Simulation summary

According to MACE-MPA-0 (machine-learned potential), Sb$_{2}$SiO$_{5}$ in Cmc2$_{1}$ has a heat of formation of -1.99 eV atom⁻¹. At the HSE06 level, Ir$_{4}$Sb$_{3}$AsTe$_{4}$ in Cm shows a bulk modulus of 138 GPa. According to HISS, D022 hafnium trialuminide has a calculated E$_{gap}$ of 0.00 eV. At the BLYP level, HfZrPtTeS5 in Cm (remark: doubtful: it includes the strain energy of another functional's geometry) shows a ΔE$_{mix}$ vs. Cm HfZrPtS$_{6}$ and Cm HfZrPtTe$_{6}$ of 2.081 meV atom⁻¹. According to rVV10, MoBr$_{6}$ in R-3 has a calculated E$_{gap}$ of 0.18 eV. According to mBJ, SnZrO$_{4}$ in Cmmm has a calculated E$_{gap}$ of 3.55 eV. According to HSE06+D3(BJ), TiHf$_{2}$Se$_{3}$S$_{3}$ in P1 has a calculated E$_{gap}$ of 0.74 eV. At the r2SCAN level, CuCeOS in P4/nmm shows a volume of 16.3 Å³/atom. Experimentally, it has a volume of 16.06 Å³/atom (diffraction).